Computed values

Within WC, WCu3 [Fm-3m, cubic] ((001) biaxial strain, ε = -1.2%) is found to have a mean Fermi velocity of 3.396 10⁵ m/s.
Within PET-OMat-S (machine-learned potential), VFe6Ni7 [P4/mmm, tetragonal] is found to have an elastic constant C44 of 120.9 GPa, a Poisson's ratio (Hill average) of 0.292, a longitudinal speed of sound in a polycrystal of 5.824 km/s, a transverse speed of sound in a polycrystal of 3.157 km/s and an elastic Debye temperature of 467.5 K.
Within hybrid DFT (HSE06), scheelite-type LuVO4 [I41/a, tetragonal] ((110) biaxial strain, ε = -3.6%) is found to have a calculated band gap of 3.84 eV. When LuVO4 (I41/amd) is measured, the optical gap is 3.76 eV (at an unstated temperature, by optical absorption, on a single crystal).
TaNb2Si6 [I212121, orthorhombic] (I212121 ordered phase, 67% dissimilar pairs) was studied in hybrid DFT (HSE06), where its calculated band gap equals 0.00 eV.
Within DFT (r2SCAN), Cd2Zn4SeTe5 [P3m1, trigonal] is found to have an elastic constant C33 of 92.15 GPa, an elastic constant C44 of 17.12 GPa, a Poisson's ratio (Hill average) of 0.312, a longitudinal speed of sound in a polycrystal of 3.624 km/s, a transverse speed of sound in a polycrystal of 1.893 km/s and an elastic Debye temperature of 204.2 K.
C4H11NO2Te [Pmn21, orthorhombic] (P = 3 GPa) was studied in rVV10, where its calculated band gap equals 1.85 eV.
Within PET-MAD-S 1.6 (machine-learned potential), Y4Ag3Zn [P4/mmm] (+1% biaxial strain in the (001) plane) is found to have an energy relative to the unstrained cell of 1.393 meV/atom and a mean in-plane stress, positive in tension of 0.938 GPa.
Within DFT (PBEsol), Ag3NbSe2Te2 [Fmm2, orthorhombic] (constrained to the K3NbSe2Te2 lattice) (remark: doubtful) is found to have a mean electron effective mass of 1.28 m_e.
Within PET-OMAD-S (machine-learned potential), NaSbSeTe [R3m, rhombohedral] is found to have a formation energy of -0.52 eV/atom.
Hf2Ir2Co2InPb [P-4m2, tetragonal] was studied in BLYP, where its net magnetic moment equals 0.00 μB/atom.
Within DFT-LDA, TaWSe5 [C2/c, monoclinic] is found to have a density of states within about 0.4 eV of the Fermi level of 0.636 states/eV per atom.
Ti2AuAg [I4/mmm, tetragonal] was studied in DFT (PBEsol), where its density of states within about 0.2 eV of the Fermi level equals 1.245 states/eV per atom, its mean Fermi velocity equals 3.855 10⁵ m/s and its energy relative to the Pmma structure equals 92.42 meV/atom.
Within DFT (PBEsol), Ni2AgCu2Al5 [C2/m, monoclinic] ((010) biaxial strain, ε = -1.2%) is found to have a volume of 13.6 Å³/atom.
Within SOGGA, Ta2Fe3Ni [R-3m] (spins parallel) is found to have a net magnetic moment of 0.49 μB/atom.
Within DFT (PBEsol), CaY2Au2AgIn3 [Ima2] is found to have a formation energy of -0.69 eV/atom.
Within r²SCAN+rVV10, KRhS2 [R3m] (remark: doubtful: it includes the strain energy of another functional's geometry) is found to have a formation energy of -0.99 eV/atom.
Within DFT (PBEsol), Co3FePdNi3 [P4mm, tetragonal] is found to have a volume of 11.1 Å³/atom.
Within DFT (PBEsol), IrIn2BiO8 [Cmmm, orthorhombic] ((001) biaxial strain, ε = +0.8%) is found to have a net magnetic moment of 0.13 μB/atom.
Within hybrid DFT (HSE06), A15 Nb3Pt [Pm-3n] is found to have a density of states within about 0.2 eV of the Fermi level of 0.945 states/eV per atom.
Fe5Ga [C2/m] (spins ferromagnetic) was studied in r²SCAN+rVV10 (remark: doubtful: it includes the strain energy of another functional's geometry), where its formation energy equals -0.10 eV/atom.
TiMoN2 [Pmm2, orthorhombic] was studied in PET-MAD-S 1.6 (machine-learned potential), where its lowest optical phonon at the zone centre (negative if imaginary) equals 244.3 cm⁻¹.
Within DFT (PBEsol), Hf4NbWN6 [Amm2, orthorhombic] is found to have a formation energy of -1.49 eV/atom.
Within DFT (r2SCAN), Cd5Zn2Se2Te5 [R3m, rhombohedral] (uniaxial strain ∥ [0001]: +2.4%, transverse dimensions constant) is found to have a mean distance to the nearest neighbour of 2.727 Å, a shortest distance from Se to its first shell of neighbours of 2.659 Å and a longest distance from Se to its first shell of neighbours of 2.717 Å.
V3Cr3Ge2 [R32, rhombohedral] was studied in MACE-MPA-0 (machine-learned potential), where its elastic constant C44 equals 120.1 GPa, its Poisson's ratio (Hill average) equals 0.266, its longitudinal speed of sound in a polycrystal equals 6.833 km/s, its transverse speed of sound in a polycrystal equals 3.859 km/s and its elastic Debye temperature equals 548.4 K.